Calculated properties

compound & space group & case & method & remark & result & lab value \\
\hline
AgAuSe & No. 194 & - & PET-MAD-S 1.6 (machine-learned potential) & doubtful: it relaxed to a cell whose proportions differ from the given one's by over 8%; without LO-TO splitting & highest-frequency Γ mode without LO–TO splitting 116 cm⁻¹ & - \\
ordered ZnS$_{0.5}$Se$_{0.5}$ & No. 156 & (0001) biaxial strain, ε = -0.8% & DFT (PBE) & - & calculated band gap E$_{g}$ 1.5 eV & - \\
Hf2TiRuN4 & Pmmm, #47 & under an applied pressure of 4 GPa & DFT-LDA & - & volume 10 Å^3/atom & - \\
cristobalite-type boron arsenate & No. 82 & (001) biaxial strain, ε = -1.5% & DFT (PBEsol) & - & out-of-plane strain normal to (001) 1.275 % & - \\
Ba$_{3}$SiSe & No. 156 & same cell size and shape as Sr$_{3}$SiSe & DFT (PBE) & - & lowest q = 0 optical phonon frequency ν$_{opt}$ (minus sign if imaginary) 43.92 cm⁻¹ & - \\
K3SbS4 & R3c & - & DFT (PBE) & - & hole eff. mass (directional harmonic avg.) 1.883 m_e & - \\
AlTaCo$_{6}$ & No. 123 & - & EAM (force field) & - & elastic modulus C$_{44}$ 80.54 GPa; VRH Poisson's ratio 0.344; longitudinal wave speed c$_{L}$ in a polycrystal 5.119 km s⁻¹; speed of sound (shear waves, polycrystal) 2.498 km s⁻¹; Debye temperature from elastic constants 360.9 K & - \\
PbGe & No. 216 & same cell size and shape as SnGe & AM05 & - & density of states within about 0.2 eV of the Fermi energy 0.127 states/eV per atom & - \\
C & R-3m & -2% biaxial strain in the (0001) plane & rev-vdW-DF2 & - & volume 9 Å^3/atom & unstrained C (Fd-3m): volume = 5.67 Å³/atom (303 K, diffraction) \\
BaSrCuO$_{3}$ & No. 44 & - & DFT (PBE) & - & maximum distance from O to its first-shell neighbors 2.050 Å & - \\
ScZnInO$_{4}$ & No. 160 & (0001) biaxial strain, ε = +1.5% & DFT (PBEsol) & - & E$_{strained}$ − E$_{unstrained}$ 5.171 meV/atom; average in-plane normal stress (+ tensile, − compressive) 4.446 GPa & - \\
BCT-zinc oxide & - & - & HSE06@PBE & - & calculated lowest direct bandgap 2.572 eV & ZnO (wurtzite, P63mc): band gap = 3.37 eV (bulk) \\
Ca4SbAs & I4mm & - & PBE+D3 & - & E$_{f}$ -1.0 eV/atom & - \\
SnSeTe & - & atomically thin sheet, under an in-plane biaxial strain of +3.6% & DFT (PBEsol) & doubtful & ionization energy 5.3 eV & - \\
Ba$_{3}$TiO$_{5}$ & No. 140 & at p = 16 GPa & HSE06 hybrid DFT & - & calculated band gap E$_{g}$ 3.9 eV & - \\
Ag$_{2}$CuSn & No. 11 & - & DFT-LDA & - & distance from silver to the closest atom in its first coordination shell 2.673 Å; maximum distance from Ag to its first-shell neighbors 3.178 Å & - \\
Gd$_{2}$SnS$_{5}$ & No. 55 & - & PBE+U & - & calculated gap between occupied and unoccupied bands at the sampled k-points (may overestimate the band gap, reported as 0 below 0.1 eV) 0.11 eV & - \\
Ti2CN & P4/mmm & +1.6% uniaxial strain along [100], other dimensions held & PET-MAD-S 1.6 (machine-learned potential) & without LO-TO splitting & highest-frequency Γ mode without LO–TO splitting 573 cm⁻¹ & - \\
MgPbO$_{2}$ & No. 129 & uniaxially strained by +1.6% along [001] & PET-OMAD-S (machine-learned potential) & - & E$_{strained}$ − E$_{unstrained}$ 0.360 meV/atom; applied uniaxial stress (σ > 0 for tension) 0.342 GPa & - \\
GeSe & - & sheet, -0.8% uniaxial strain in its plane, at right angles to a shortest lattice vector & optB88-vdW & doubtful & electron affinity χ 4.0 eV & - \\
BaFe$_{2}$P$_{2}$ & No. 139 & at p = 10 GPa & rev-vdW-DF2 & - & volume 16 Å^3/atom & BaFe2P2 (I4/mmm) at ambient pressure: volume = 18.35 Å³/atom (diffraction) \\
ordered Na$_{2}$Mo$_{0.5}$W$_{0.5}$O$_{4}$ & No. 216 & uniaxially strained by +1.2% along [110] & DFT (PBEsol) & doubtful & electron effective mass 7.38 m_e & - \\
Sc3BSn & Pm-3m & - & DFT (PBEsol) & - & volume 20 Å^3/atom & volume = 19.10 Å³/atom (diffraction) \\
SrAl$_{2}$ZrO$_{6}$ & No. 121 & - & r2SCAN meta-GGA & - & calculated lowest direct bandgap 3.244 eV & - \\
Mg$_{2}$Cd$_{2}$ZnHgTe$_{6}$ & No. 1 & - & DFT-LDA & - & hole eff. mass (directional harmonic avg.) 0.197 m_e; ΔE relative to the C2 ordered structure (50% unlike pairs) 0.297 meV/atom & - \\
HfPtS$_{4}$ & No. 10 & ε$_{biax}$ = +1.5% in the (100) plane, all other strains zero & PBE+D3(BJ) & - & electron effective mass 0.44 m_e & - \\
Cd8S3Se5 & P2/m & - & PET-OMAD-S (machine-learned potential) & - & lowest q = 0 optical phonon frequency ν$_{opt}$ (minus sign if imaginary) 29.95 cm⁻¹ & - \\
delafossite PtCoO$_{2}$ & - & at p = 6 GPa & DFT (PBEsol) & - & unit cell dimension a 2.782 Å; c-axis lattice parameter 17.67 Å; mass per unit volume 12.03 g/cm³; average nearest-neighbor distance 1.900 Å; distance from cobalt to the closest atom in its first coordination shell 1.874 Å; maximum distance from Co to its first-shell neighbors 1.874 Å & PtCoO2 (delafossite, R-3m) at ambient pressure: a = 2.82, c = 17.8 Å \\
cubic strontium zirconate & No. 221 & - & DFT-LDA & - & bulk modulus K 176 GPa & SrZrO3 (Pnma): bulk modulus = 157 GPa (powder, quoted from McKnight et al. and Knight and Bull) \\
BiI3 & - & sheet & HSE06 hybrid DFT & - & ionization energy 7.2 eV & - \\
CdGaAlSe$_{4}$ & No. 82 & - & DFT-LDA & - & volume 25 Å^3/atom & - \\
MnFePtCo$_{9}$ & No. 156 & (0001) biaxial strain, ε = -1% & DFT (PBE) & - & volume 11 Å^3/atom & - \\